With a search for surface states (r²SCAN), we obtain for Sc2Ti2O7 (C2/m) (face: (1 1 1), atoms: as cut) a theoretical electronic gap of the surface of 2.86 eV. In experiments on Ga2TeSe2 (I41md), the volume is 28.26 Å³/atom (diffraction). Calculations on Ga2TeSe2 (I4_1md) with r²SCAN+rVV10 yield a volume per atom of 28 A^3/atom. With r2SCAN, we obtain for CeZnSbO (P4/nmm) a volume per atom of 21 A^3/atom. With the study of adsorption in HSE06+D4 (starting from r²SCAN's structures), we obtain for the (101) AgZn2InS4 surface (I-42m) an energy of adsorption of CO from the D4-corrected HSE06 hybrid functional of -0.51 eV. Calculations on NaGdCoWO6 (P2_1) with r2SCAN yield a flatness of the Wulff polyhedron of 1.29 and a Wulff-averaged surface energy of 1.02 J/m^2. With r2SCAN, we obtain for Co3Al2Si (P-3m1) a net spin moment of 0.2 μB per atom. Calculations on LiDyPd6O8 (Pm-3) with r2SCAN (remark: 4f moments left out) yield a net spin moment of 0.0 μB per atom. With r2SCAN, we obtain for the (010) Bi2Al4O9 surface (Pbam) (on: anion) a ΔE_H* (anion site) of 0.58 eV. Calculations on Ra5Nb4O15 (P-3m1) with r2SCAN yield a volume per atom of 15 A^3/atom. With derived from HSE06, and from the study of doping limits (r²SCAN, against HSE06's band edges), we obtain for BaZn2O3 (Cmc2_1) an energy difference between the n-type and p-type doping limits of 2.86 eV. Calculations on Cu8Mn7SnO16 (P-1) with r²SCAN+U yield a volume per atom of 12 A^3/atom. Calculations on TbSnGe (Cmcm) with r²SCAN+rVV10 (remark: 4f moments left out) yield a net spin moment of 0.0 μB per atom.